CsLiTlBi (space group R3m) by MACE-MPA-0 (machine-learned potential) -> mean atomic volume 38.8 Å³/atom
Cu2MnZrS4 (space group Fmm2) by DFT (r2SCAN) -> E_f -1.02 eV atom⁻¹
Pb2ZrSnO6 (space group Pmm2) by DFT-PBEsol -> minimum optical phonon frequency ω_min at the Γ point (imaginary modes negative) -80.14 cm⁻¹, one-third of the trace of the high-frequency dielectric tensor 6.013, n_avg (long-wavelength limit, mean over directions) 2.452
Ba4Zr3TiO12 (space group P4/mmm), at a pressure of 2 GPa by DFT (r2SCAN) -> mean atomic volume 14.2 Å³/atom
Cu2Cr3VS8 (space group R-3m) by r²SCAN+rVV10 -> electronic density of states near the Fermi level (within about 0.4 eV) 0.430 states/eV per atom, spin polarisation near the Fermi level 73.58 %, largest local spin magnetic moment μ_spin 2.818 μ_B
MgZrPdZn (space group F-43m) by PET-OMat-S (machine-learned potential) (remark: without LO-TO splitting) -> top zone-centre optical mode 250 cm⁻¹
WSTe (space group P63mc) by r²SCAN+rVV10 -> E_f -0.46 eV atom⁻¹
NbMoTe4 (space group P-3m1) by r²SCAN+rVV10 -> lattice parameter along the a axis 3.617 Å, c-axis length 28.13 Å, density 7.286 g/cm3, average nearest-neighbor distance ⟨d_NN⟩ 2.763 Å, minimum distance from Te to its nearest neighbors 2.737 Å, distance from tellurium to the furthest atom in its first coordination sphere 2.790 Å
silver tetrathioarsenate (Ag3AsS4) (space group Pmn21), at a pressure of 1 GPa by DFT (r2SCAN) -> hole effective mass (harmonic mean over directions) 1.441 m₀
CeTi2B2 (space group I4/mmm) by DFT-PBEsol -> mean atomic volume 13.9 Å³/atom
V5Si (space group Cmmm), at a pressure of 5 GPa by DFT-PBEsol -> computed band gap 0.00 eV
C6H10Cl4N4Pt (space group P-1), at a pressure of 1.5 GPa by HSE06+D3 -> lattice parameter along the a axis 6.871 Å, lattice parameter b 6.891 Å, c-axis length 7.116 Å, density 2.715 g/cm3, average nearest-neighbor distance ⟨d_NN⟩ 1.270 Å [observed: C6H10Cl4N4Pt (P-1): a = 7.022 Å (293 K, powder X-ray diffraction, on the paper's own axes)]